formula & symmetry & experiment & method & result \\
\hline
ScCr$_{2}$N$_{3}$ & P-3m1, No. 164 & - & r2SCAN+rVV10 & formation energy per atom -1.37 eV per atom \\
scheelite-type KIO$_{4}$ & - & volume 17.49 Å³/atom (diffraction) & r²SCAN & volume per atom 17.1 A^3/atom \\
Be$_{2}$PtS$_{3}$ & P-4m2, No. 115 & - & r²SCAN & formation energy per atom -0.99 eV per atom \\
CaWN$_{2}$ & P6$_{3}$/mmc, No. 194 & - & r²SCAN & magnetic moment 0.00 μB per atom \\